First-principles data

Calculations on the (100) surface of InSbSe3 (space group Pnma) (10.1 Å film) with HISS yield a calculated E_g^dir of 1.724 eV. In the lab, bulk InSbSe3 (Pnma) shows a band gap of 0.92 eV (optical measurement).

Calculations on the BaAgSeF(100) surface (space group P4/nmm) (film thickness 8.6 Å) with optB88-vdW yield a calculated E_g^dir of 1.103 eV.